Formula  Space group  System  expt.  Theory  Remark  Result
TbNi2B6  Immm, No. 71  -  -  DFT (PBEsol)  4f moments left out  net moment 0.00 μB per atom
chalcopyrite magnesium silicon diphosphide  -  -  -  r2SCAN+rVV10  -  net moment 0.00 μB per atom
PbThI6  R-3, No. 148  Tl incorporated on the Pb sublattice (TlPb)  -  r2SCAN+rVV10  -  room-temperature width of the emission band 0.35 eV; defect's Huang-Rhys factor 27.3
CuAlS2, doped with 10^19.6 cm⁻³ Be, grown at 950 °C with anion share 1 and copper share 0.75  -  -  -  Ours   (r2SCAN)  -  log10 of the holes per cm³ 21.22; log10 of the compensating charge per cm³ 17.55; supersaturation -0.368 eV
gallium-doped germanium grown at 900 °C with a dopant concentration of 10^20.47 cm⁻³  -  -  -  Ours   (r2SCAN)  -  log10 of the holes per cm³ 20.47
LiMoO3Cl(0 0 1) surface  P21/m, No. 11  -  -  r2SCAN+rVV10  -  semilocal ionisation energy 8.29 eV; semilocal electron affinity 6.88 eV
Gd5Ni3  P63/mcm, No. 193  -  -  r2SCAN meta-GGA  -  net moment 4.83 μB per atom
BaNiGa  Pnma  -  -  r2SCAN meta-GGA  -  density 5.71 g/cm³; energy above competing phases -10 meV/atom; cohesive energy 3.56 eV/atom; states at Fermi level 0.49 per eV per atom
Y3Si5/Si junction with La-first stacking and 1/3 of plane 1 occupied by Sn at a doping level of 2.5 × 10²⁰/cm³  -  -  -  DFT (PBEsol)  -  work of separation 2.92 J/m²; Fermi level's depth in the slab's own bands 0.00 eV
La2Pd2Pb  P4/mbm, No. 127  -  volume 24.87 Å³/atom (diffraction)  r2SCAN meta-GGA  -  volume 25.3 Å³ per atom
K3TiF7  R-3m, No. 166  -  -  r2SCAN meta-GGA  -  energy of formation -3.38 eV per atom
GaP with 5×10¹⁶ cm⁻³ Mg at +0.4% strain  -  -  -  effective-mass theory with HSE06 parameters and dopant level, in ionisation statistics  -  freeze-out temperature 144 K